TlTcCl$_4$ (thallium technetium chloride) [C2/m, monoclinic]
functional: r²SCAN
maximum atomic magnetic moment μ$_{max}$: 1.47 Bohr magnetons
saturation magnetization: 0.00 T
E(lowest non-FM order) − E(FM): -2 meV per magnetic atom

Gd$_2$Ni$_5$Cu$_8$Al$_4$ intermetallic [C2/m, monoclinic]
functional: r²SCAN
maximum atomic magnetic moment μ$_{max}$: 7.08 Bohr magnetons
saturation magnetization: 0.66 T
abs((N_↑ − N_↓)/(N_↑ + N_↓)) at E$_F$: 20 %
E(lowest non-FM order) − E(FM): 2 meV per magnetic atom

W$_2$VS$_4$Cl$_2$ [P$\bar{3}$m1, trigonal]
functional: r2SCAN+rVV10
maximum atomic magnetic moment μ$_{max}$: 2.24 Bohr magnetons
saturation magnetization: 0.00 T
E(lowest non-FM order) − E(FM): -306 meV per magnetic atom

Cu$_3$Mn$_4$ThO$_{12}$ (copper manganese thorium oxide) [Im$\bar{3}$, cubic]
functional: r²SCAN
maximum atomic magnetic moment μ$_{max}$: 2.95 Bohr magnetons
saturation magnetization: 0.65 T
abs((N_↑ − N_↓)/(N_↑ + N_↓)) at E$_F$: 100 %
observed: saturation moment per atom 0.45 μB

YNiO3 [Pnma]
functional: r²SCAN
maximum atomic magnetic moment μ$_{max}$: 0.94 Bohr magnetons
saturation magnetization: 0.22 T
abs((N_↑ − N_↓)/(N_↑ + N_↓)) at E$_F$: 100 %
E(lowest non-FM order) − E(FM): 27 meV per magnetic atom
observed: YNiO3 (monoclinic perovskite, P21/c): ordered moment 0.7 μB (for Ni, Ni4+ site of charge-disproportionated structure)

MgFe$_2$Cr$_3$O$_8$ (magnesium iron chromium oxide) [R$\bar{3}$m, rhombohedral]
functional: PBE+U
maximum atomic magnetic moment μ$_{max}$: 3.69 Bohr magnetons
saturation magnetization: 0.00 T
E(lowest non-FM order) − E(FM): -82 meV per magnetic atom

KPdF$_4$ (potassium palladium fluoride) [P2$_1$/c, monoclinic]
functional: r²SCAN
maximum atomic magnetic moment μ$_{max}$: 0.54 Bohr magnetons
saturation magnetization: 0.00 T
E(lowest non-FM order) − E(FM): -28 meV per magnetic atom

KCo3O6 [C2]
functional: r2SCAN+U
maximum atomic magnetic moment μ$_{max}$: 1.05 Bohr magnetons
saturation magnetization: 0.00 T
E(lowest non-FM order) − E(FM): -19 meV per magnetic atom

Sr$_3$CuFe$_2$O$_8$ (strontium copper iron oxide) [P4/mmm, tetragonal]
functional: r²SCAN
maximum atomic magnetic moment μ$_{max}$: 3.22 Bohr magnetons
saturation magnetization: 0.00 T
abs((N_↑ − N_↓)/(N_↑ + N_↓)) at E$_F$: 0.0 %
E(lowest non-FM order) − E(FM): -8 meV per magnetic atom

PbGd2Te4 [P2/m]
functional: r2SCAN+rVV10
maximum atomic magnetic moment μ$_{max}$: 7.03 Bohr magnetons
saturation magnetization: 0.00 T
E(lowest non-FM order) − E(FM): -2 meV per magnetic atom

YbMn2Sb2 [P-3m1]
functional: r²SCAN
maximum atomic magnetic moment μ$_{max}$: 4.21 Bohr magnetons
saturation magnetization: 0.00 T
abs((N_↑ − N_↓)/(N_↑ + N_↓)) at E$_F$: 0.0 %
E(lowest non-FM order) − E(FM): -218 meV per magnetic atom
observed: ordered moment 3.6 μB (trigonal CaAl2Si2-type, for Mn, neutron diffraction)

SrCuCrF$_7$ (strontium copper chromium fluoride) [Imma, orthorhombic]
functional: r²SCAN
maximum atomic magnetic moment μ$_{max}$: 2.39 Bohr magnetons
saturation magnetization: 0.00 T
E(lowest non-FM order) − E(FM): -22 meV per magnetic atom